First-principles data

Compound & Space group & System & Functional & Result & experiment \\
\hline
triclinic PbMg$_{8}$Cd$_{15}$S$_{24}$ & P1 & - & r2SCANh & formation enthalpy -1.10 eV/atom & - \\
tetragonal Pt$_{7}$SnSi$_{2}$ & I4/mmm & - & DFT-r2SCAN & magnetization M 0.00 μB per atom & - \\
tetragonal Cs$_{2}$K$_{2}$TeO$_{5}$ & P4$_{2}$/mnm & - & DFT-r2SCAN & bulk modulus B$_{0}$ 41 GPa & - \\
Ba3Si4P6 & P21/m & - & DFT-r2SCAN & average volume per atom 24.3 Å3/atom & volume = 23.99 Å³/atom (diffraction) \\
Nd3Mg4Ga4 & Immm & (121) surface & DFT-r2SCAN & adsorption energy of intact H$_{2}$ (r²SCAN) -0.25 eV & - \\
tetragonal Sc$_{3}$Au$_{5}$ & P4/mmm & - & DFT-r2SCAN & average volume per atom 18.6 Å3/atom & - \\
cubic Fe$_{2}$AlGe & Fm$\bar{3}$m & - & DFT-r2SCAN & shear modulus 110 GPa; elastic modulus 253 GPa & - \\
orthorhombic ScNiZn & Pnma & - & DFT-r2SCAN & magnetization M 0.00 μB per atom & - \\
tetragonal Y$_{2}$Ni$_{3}$IrGe$_{4}$ & P4mm & - & DFT-r2SCAN & magnetization M 0.00 μB per atom & - \\
Sn4TeS3 & Pm & - & r2SCAN+rVV10 & calculated bandgap energy 0.61 eV & - \\
monoclinic AlTaO$_{4}$ (aluminum tantalate) & C2/m & - & HSEsol & magnetization M 0.00 μB per atom & - \\
MgCdGe2N4 & Pc & - & DFT-HSE06 & calculated minimum direct energy gap 3.24 eV; calculated E$_{g}$ (with SOC) 3.00 eV; volumetric mass density 5.67 g cm⁻³; decomposition energy (negative if stable) 33 meV/atom & - \\
Ru36O & P3m1 & no spin & DFT-r2SCAN & volumetric mass density 12.22 g cm⁻³; atomization energy per atom 6.17 eV/atom; density of states at the Fermi energy 0.747 per eV per atom & - \\
cubic BaFeO3 & Pm-3m & - & DFT-r2SCAN & volumetric mass density 6.55 g cm⁻³; decomposition energy (negative if stable) 67 meV/atom; atomization energy per atom 5.24 eV/atom; density of states at the Fermi energy 0.11 per eV per atom & BaFeO3 (perovskite type): density = 6.303 g/cm³ (X-ray cell volume) \\
Zr2GaO & P63/mmc & - & DFT-r2SCAN & volumetric mass density 7.05 g cm⁻³; atomization energy per atom 5.82 eV/atom; density of states at the Fermi energy 0.612 per eV per atom & - \\
tetragonal Co$_{4}$Be$_{3}$Ge & P4/mmm & - & r2SCAN+rVV10 & average volume per atom 9.2 Å3/atom & - \\
monoclinic Sr$_{3}$Cu$_{2}$Ga$_{3}$ & C2/m & (001) surface & DFT-r2SCAN & γ$_{surf}$ 0.66 J/m2 & - \\
orthorhombic Hg$_{2}$ZnS$_{3}$ & Cmc2$_{1}$ & (110) surface & DFT-r2SCAN & γ$_{surf}$ 0.28 J/m2 & - \\
rhombohedral Ca$_{4}$PtO$_{6}$ & R$\bar{3}$c & - & DFT-r2SCAN & formation enthalpy -2.58 eV/atom & - \\
Zr2TcAl & Fm-3m & (311) surface & DFT-r2SCAN & work function φ 3.44 eV & - \\
tetragonal CaO$_{2}$ (calcium peroxide) & I4/mmm & - & DFT-HSE06 & formation enthalpy -1.89 eV/atom & formation enthalpy = -654.82 kJ/mol (298 K) \\
orthorhombic Fe$_{7}$Co$_{4}$Ga & Cmmm & (100) surface & DFT-r2SCAN & γ$_{surf}$ 2.34 J/m2 & - \\
orthorhombic ScSi$_{3}$ & Cmcm & - & DFT-PBEsol & formation enthalpy -0.45 eV/atom & - \\
Ti$_{2}$GeC MAX phase & - & (10$\bar{1}$0) surface & DFT-r2SCAN & energy of hydrogen adsorption with the regularized-restored SCAN (r²SCAN) functional 0.07 eV & - \\